Calculated properties

formula; symmetry; case; method; remark; result; measured
tetragonal Cs2Sn2S5; I-42m, #121; -; r2SCAN+rVV10; -; magnetic moment per atom 0.00 μB/atom; -
LiPO3; C2221; -; r2SCAN0; -; calculated VBM–CBM gap 9.16 eV; -
orthorhombic uranium monosilicide; Pnma, #62; -; DFT (r2SCAN); -; "D_calc 10.03 g cm⁻³; cohesive energy (E_coh) 5.43 eV/atom; electronic density of states at the Fermi level N(EF) 1.42 per eV per atom"; density 10.4 g/cm³ (orthorhombic, theoretical density)
cubic Nb3Ni4Sb4; P-43m, #215; -; DFT (r2SCAN); -; ΔEf -0.24 eV/atom; -
SrNi5; P-3; -; DFT (r2SCAN); the magnetic order is undecided; magnetic moment per atom 0.00 μB/atom; -
Eu(SCN)2; C2/c; -; DFT (r2SCAN); -; K0 29 GPa; -
RbTaS3; Pnma; -; r2SCAN+rVV10; -; volume 27.0 Å³ per atom; -
tetragonal CoFe2O2F4; P42/mnm, #136; -; DFT (r2SCAN); -; calculated min. direct gap 0.46 eV; -
triclinic BaAlSi5O2N7; P1, #1; -; G0W0 with the Bethe-Salpeter equation (from r2SCAN); -; "lowest zero-momentum exciton energy EX (G0W0/BSE) 6.00 eV; calculated exciton binding energy included in the optical gap 0.68 eV"; -
tetragonal ScTaPt2Sn2; I-42d, #122; -; r2SCAN+rVV10; -; volume 20.5 Å³ per atom; -
cubic Mn4Pt3CuSb4; P-43m, #215; -; DFT (r2SCAN); -; calculated VBM–CBM gap 0.00 eV; -
KCu2F5; C2/c; -; DFT (r2SCAN); -; volume 14.0 Å³ per atom; -
Mg4RhPt3; P4/mmm; no spin; DFT (r2SCAN); -; "D_calc 10.72 g cm⁻³; cohesive energy (E_coh) 4.47 eV/atom; electronic density of states at the Fermi level N(EF) 0.29 per eV per atom"; -
Li5CoO4; Pmmn; -; DFT (r2SCAN); -; "D_calc 2.76 g cm⁻³; ΔE vs. competing phases 64 meV atom⁻¹; cohesive energy (E_coh) 4.22 eV/atom"; -
BaLaCuGaO5; Fmm2; -; DFT (r2SCAN); -; ΔEf -2.36 eV/atom; -
Ba2CdReO6; Fm-3m; -; DFT (r2SCAN); -; "maximum local magnetic moment 0.44 μ_B; Js 0.08 T; E(lowest non-FM order) − E(FM) 12 meV per magnetic atom"; Ba2CdReO6 (I4/m): saturation moment per atom 0.021 μB (polycrystal, 2 K, magnetometry at 7 T)
cubic Ar2NaIF6; Fm-3m, #225; -; DFT (r2SCAN); -; magnetic moment per atom 0.00 μB/atom; -
hexagonal In2AlN3; P63mc, #186; -; DFT (r2SCAN); -; volume 13.8 Å³ per atom; -
monoclinic NaB2F7; Pc, #7; -; DFT (r2SCAN); -; "D_calc 2.12 g cm⁻³; cohesive energy (E_coh) 5.06 eV/atom"; -
tetragonal HgAu2O4; I41/a, #88; -; r2SCAN+D4; -; magnetic moment per atom 0.00 μB/atom; -
tetragonal Ba2Mg2PtZn5; P4mm, #99; -; DFT (r2SCAN); -; volume 23.0 Å³ per atom; -
BaTa2O6; Fm-3m; -; PET-OMAD, quasi-harmonic to first order (on a structure that the potential relaxed and DFT didn't); -; "MLIP-predicted CLTE at T = 300 K, averaged over the three axes 2.9 10⁻⁶/K; MLIP-predicted mean CLTE, 300 K to 1000 K 3.7 10⁻⁶/K; Grüneisen parameter γ at 300 K (MLIP) 0.74; linear thermal expansion coefficient along the a axis at 300 K from a machine-learning potential 2.9 10⁻⁶/K; MLIP-predicted axial thermal expansion coefficient αb at 300 K 2.9 10⁻⁶/K; coefficient of linear thermal expansion parallel to c at 300 K (machine learning force field) 2.9 10⁻⁶/K"; -
tetragonal CaMn2Si2; I4/mmm, #139; -; DFT (PBE); -; magnetic moment per atom 0.00 μB/atom; -
tetragonal BaMn2GaBi; I4mm, #107; -; a learned potential, which relaxed it where DFT didn't; -; "relaxed volume (MLIP only) 25.66 Å³ per atom; E_form (relaxed and evaluated with an ML potential) -0.315 eV/atom; MLIP E_hull (MLIP-relaxed structure) 188 meV atom⁻¹"; -
cubic UPd2Pb; Fm-3m, #225; -; DFT (r2SCAN); -; "maximum local magnetic moment 2.38 μ_B; Js 0.00 T; absolute spin polarisation at the Fermi level 0.0 %; E(lowest non-FM order) − E(FM) -75 meV per magnetic atom"; -
monoclinic NaTl2VO4; P21/m, #11; -; r2SCAN+rVV10; -; K0 37 GPa; -
tetragonal VWO4; I41md, #109; -; r2SCAN+U; -; volume 10.9 Å³ per atom; -
rhombohedral cesium hexafluorotantalate; R-3, #148; -; DFT (r2SCAN); -; "D_calc 4.89 g cm⁻³; ΔE vs. competing phases -64 meV atom⁻¹; cohesive energy (E_coh) 5.28 eV/atom"; -
MoRuP; Pnma; -; DFT (r2SCAN); -; "D_calc 9.36 g cm⁻³; cohesive energy (E_coh) 5.67 eV/atom; electronic density of states at the Fermi level N(EF) 0.41 per eV per atom"; -
trigonal La2Os2CuBr; P-3m1, #164; -; DFT (PBE); -; volume 27.1 Å³ per atom; -
tetragonal Li2EuBO4; I-42m, #121; U: 5, valence: 3; r2SCAN+U, with Eu³⁺ and U = 5 eV; -; "uppermost filled 4f level position calculated with r2SCAN + Hubbard U -4.2 eV; lowest empty 4f level in r2SCAN+U 1.5 eV"; -
tetragonal CaMgIrH5; P4/nmm, #129; -; DFT (r2SCAN); -; magnetic moment per atom 0.00 μB/atom; -